1. MoO4Zn (No. 88), under 12 GPa: PBEsol cell volume per atom 9.9 Å³/atom; vs measured: MoO4Zn (P-1) at ambient pressure: volume = 14.27 Å³/atom (diffraction)
2. AsBi2GaIn2 (No. 44): LDA cell volume per atom 31.5 Å³/atom
3. AlAs2Ga3N2 (No. 42): PET-OMat-S (machine-learned potential) cell volume per atom 16.9 Å³/atom
4. Au2GaSb (No. 166): r2SCAN cell volume per atom 20.9 Å³/atom
5. AlCuMo (No. 74): PBEsol cell volume per atom 13.3 Å³/atom
6. NbVWZr (No. 216): r²SCAN+D3(BJ) cell volume per atom 16.8 Å³/atom
7. BeSe2Zn (No. 115), under uniaxial strain of -1% in the [001] direction: SOGGA cell volume per atom 19.3 Å³/atom
8. Zn5S2SeTe2 (R3m): Stillinger-Weber (force field) cell volume per atom 23.9 Å³/atom
9. Ba2H8PdPt (No. 12): optB88-vdW cell volume per atom 14.5 Å³/atom
10. CaGePdSi2 (No. 107): PBEsol cell volume per atom 18.1 Å³/atom
11. Mg6NTl2 (No. 225): PET-OMAD-S (machine-learned potential) cell volume per atom 19.2 Å³/atom
12. AlAu5Cd (No. 123): r2SCAN cell volume per atom 18.2 Å³/atom
13. CdCu2S2SnTe2 (No. 5): MACE-MPA-0 (machine-learned potential) cell volume per atom 26.1 Å³/atom
14. RhTi2 (No. 227): PBEsol cell volume per atom 14.7 Å³/atom
15. BiEr2Te (No. 166), under 1.5 GPa: PBEsol cell volume per atom 29.5 Å³/atom
16. Cd4O5Sr (No. 87): PBEsol cell volume per atom 13.6 Å³/atom